## ordered Zn0.5Cd0.5Te (P-4m2), +3% axial strain in the [110] direction
r²SCAN results
cell parameter a: 4.506 angstrom
cell parameter along the c axis: 12.63 angstrom
density: 5.613 g cm⁻³
average nearest-neighbor distance: 2.733 angstrom
minimum first-shell coordination distance d_min of Cd: 2.822 angstrom
first-shell Cd bond distance (max.): 2.827 angstrom

## NaAgS (Cmme)
PBEsol results
cell parameter a: 6.542 angstrom
b-axis lattice constant: 7.480 angstrom
cell parameter along the c axis: 5.784 angstrom
density: 3.824 g cm⁻³
average nearest-neighbor distance: 2.480 angstrom

## Cs2La2TeSe3 (P3m1), (11-20)-plane biaxial strain: +2%
HSE06 results
cell parameter a: 4.591 angstrom
cell parameter along the c axis: 17.35 angstrom
density: 4.843 g cm⁻³
average nearest-neighbor distance: 3.241 angstrom
minimum first-shell coordination distance d_min of Te: 3.228 angstrom
first-shell Te bond distance (max.): 3.249 angstrom

## NiSn4 (P3121)
r²SCAN results
cell parameter a: 6.768 angstrom
cell parameter along the c axis: 8.661 angstrom
density: 7.735 g cm⁻³
average nearest-neighbor distance: 2.736 angstrom

## CaMgHg2Zn3S7 (Cm)
HSE06 results
cell parameter a: 29.27 angstrom
b-axis lattice constant: 4.028 angstrom
cell parameter along the c axis: 5.649 angstrom
density: 4.502 g cm⁻³
average nearest-neighbor distance: 2.410 angstrom
angle β between the conventional lattice vectors a and c: 101.0 °

## Ti2WAl2 (C2/m), at a pressure of 5 GPa
r²SCAN results
cell parameter a: 12.79 angstrom
b-axis lattice constant: 4.422 angstrom
cell parameter along the c axis: 2.784 angstrom
density: 7.181 g cm⁻³
average nearest-neighbor distance: 2.623 angstrom
minimum first-shell coordination distance d_min of Ti: 2.662 angstrom

## Ce2PdIn8 (P4/mmm), at a pressure of 4 GPa
PBEsol results
cell parameter a: 4.575 angstrom
cell parameter along the c axis: 11.83 angstrom
density: 8.749 g cm⁻³
average nearest-neighbor distance: 2.972 angstrom
minimum first-shell coordination distance d_min of Ce: 3.157 angstrom
first-shell Ce bond distance (max.): 3.664 angstrom
measured: Ce2PdIn8 (P4/mmm) at ambient pressure: a = 4.695, c = 12.21 Å (powder X-ray diffraction)

## CdZrSi2O7 (C2)
HSE06 results
cell parameter a: 6.812 angstrom
b-axis lattice constant: 8.639 angstrom
cell parameter along the c axis: 4.738 angstrom
density: 4.541 g cm⁻³
average nearest-neighbor distance: 1.719 angstrom
angle β between the conventional lattice vectors a and c: 102.8 °